formula, space group, case, expt., method, volume [Å³ per atom]
Sr3HfTiMnO9, P3m1, -, -, MACE-MPA-0 (machine-learned potential), 13
HfTi4MoSi4, P4/m, -, -, BEEF-vdW, 15
NaCaTlGe, F-43m, -, -, DFT (PBEsol), 24
cubic tantalum monocarbide, -, -, volume 11.04 Å³/atom (diffraction), LAK, 11
Re4Fe2PtNi3, P4mm, -, -, MACE-MPA-0 (machine-learned potential), 13
Ni4InSn2Sb, I4/mmm, -, -, r²SCAN+rVV10, 17
silicon dioxide, P6322, -0.8% uniaxial strain along [11-20], unstrained SiO2 (P3121): volume 12.56 Å³/atom (diffraction), SevenNet-l3i5 (machine-learned potential), 16
La6TaO12, R-3, -, -, DFT (PBEsol), 16